Computed values

OFR2 predicts that hexagonal ZnBaGe [P6₃/mmc] (remark: doubtful: it includes the strain energy of another functional's geometry) has an enthalpy of formation of -0.56 eV atom⁻¹.

v2-sregTM predicts that orthorhombic Zn₃Cd₂S₂Se₃ [Imm2] (uniaxially strained by -0.75% along [010]) has a calculated direct band gap of 1.293 eV.

PET-OMat-S+D3(BJ) (machine-learned potential) predicts that rhombohedral Zn₃Cd₂S₂Te₃ [R3m] has an enthalpy of formation of -0.47 eV atom⁻¹.

DFT-LDA gives orthorhombic PbPtS [Pca2₁] (remark: doubtful: it includes the strain energy of another functional's geometry) an enthalpy of formation of -0.44 eV atom⁻¹.

DFT (PBEsol) gives TiSiC2 [P-4m2] an elastic stiffness coefficient c13 of 139.0 GPa, an elastic stiffness coefficient c33 of 302.2 GPa, an elastic stiffness coefficient c44 of 47.26 GPa, a Poisson's ratio (Hill) of 0.363, an isotropic aggregate V_P of 8.639 km/s and an isotropic aggregate V_S of 4.003 km/s.

PET-OMAD-S (machine-learned potential) gives cubic SnIn₇Au₄ [P-43m] a frequency of the lowest Γ-point optical mode (negative values denote imaginary frequencies) of 43.15 cm-1.

r2SCAN+rVV10 gives tetragonal GaFeCo₂ [P4/mmm] a total magnetic moment per atom of 1.28 μB/atom. When GaFeCo2 (Fm-3m) is measured, the saturation moment per atom is 1.26 μB.

DFT (PBEsol) gives Mg9InGa2 [P4/mmm] a volume per atom of 20.7 Å³ per atom.

DFT (PBEsol) predicts that monoclinic Co₃Sc₂LuC₆ [C2] has a bulk modulus B_0 of 194 GPa.

DFT (PBEsol) predicts that rhombohedral Ge₃C [R-3m] (biaxial ε_∥ = +0.8%, (0001) plane) has a frequency of the lowest Γ-point optical mode (negative values denote imaginary frequencies) of 50.29 cm-1.

HISS gives Zr2TiAu [P4/mmm] a frequency of the lowest Γ-point optical mode (negative values denote imaginary frequencies) of 92.64 cm-1.

r2SCAN meta-GGA predicts that tetragonal SnZnZr₄ [I422] has an intrinsic resistivity at 300 K of 61.1 μΩ cm.